DFT results

With PBEsol, we obtain for FeNi (P4/nmm) (biaxial ε$_∥$ = -1%, (110) plane) a net moment of 1.55 μB/atom. Experimentally, unstrained Fe0.5Ni0.5 (alloy, Fm-3m) has a saturation moment per atom of 1.69 μB (experimental value quoted from Swartzendruber et al.).
With WC, we obtain for Ta$_2$LiNaO$_6$ (R3) a volume of 12.0 Å³/atom.
With rev-vdW-DF2, we obtain for In$_2$Zr$_3$Ba$_3$C$_2$ (P-4m2) a volume of 26.4 Å³/atom.
With PET-MAD-S 1.6 (machine-learned potential), we obtain for MoW$_2$ (P-3m1) (biaxial ε$_∥$ = -1.5%, (0001) plane) a lowest optical phonon at the zone centre (negative if imaginary) of 165.2 cm⁻¹.
Calculations on NiCoSi$_4$ (Imma) with GFN1-xTB (tight binding) yield a volume of 14.2 Å³/atom.
Calculations on trigonal Ge3SSeTe (No. 156) with LDA yield a hole mass (harmonic mean over directions) of 0.434 m_e.
Calculations on HgCs$_2$S$_2$ (Pbam) (biaxial ε$_∥$ = +1.2%, (010) plane) with PBEsol yield a longest distance from Cs to its first shell of neighbours of 4.578 Å and a strain normal to the (010) plane of -1.096 %.
With PBE, we obtain for CoRuV$_2$Si$_2$ (Pmn2$_1$) (shear strain of +2.4% between the [010] and [001] directions) a density of states within about 0.4 eV of the Fermi level of 0.923 states/eV per atom, an energy relative to the unstrained cell of 2.330 meV/atom and a shear stress of 2.421 GPa.
Calculations on InAlO3 (R3m) (-2.25% biaxial strain in the (10-10) plane, other dimensions held) with PBEsol yield an energy relative to the unstrained cell of 15.97 meV/atom and a mean in-plane stress, positive in tension of -10.84 GPa.
With PBE, we obtain for Fe$_{10}$Mo$_2$Dy (Immm) a lattice constant a of 4.717 Å, a lattice constant b of 8.509 Å and a lattice constant c of 8.571 Å.
With LDA, we obtain for MoSeTe (P-6m2) (biaxial ε$_∥$ = +2.25%, (0001) plane) (remark: doubtful: the gap is so narrow that the bands may be inverted) a hole mass (harmonic mean over directions) of 0.793 m_e.
With PBEsol, we obtain for In$_2$AuNi (P2/m) a lattice constant a of 5.577 Å, a lattice constant b of 4.487 Å, a lattice constant c of 9.271 Å, a density of 10.42 g/cm³, a mean distance to the nearest neighbour of 2.657 Å and a β of the conventional cell of 90.42 °.
With MACE-MPA-0 (machine-learned potential), we obtain for HfTiO$_4$ (hafnium titanate) (Pc) a volume of 11.1 Å³/atom.
Calculations on Al$_2$InAs$_3$ (Imm2) (fixed InAl$_2$P$_3$ cell) with PBEsol yield a calculated smallest direct gap of 1.248 eV.
Calculations on monoclinic HfMoSi6Ta (No. 3) (+1.2% biaxial strain in the (100) plane) with PBEsol yield a volume of 14.7 Å³/atom.
With LDA, we obtain for delta′-NbN (P63/mmc) a bulk modulus of 347 GPa. Experiment gives NbN (hexagonal epsilon-NbN, P63/mmc) a bulk modulus of 360 GPa (powder, synchrotron XRD in diamond-anvil cell).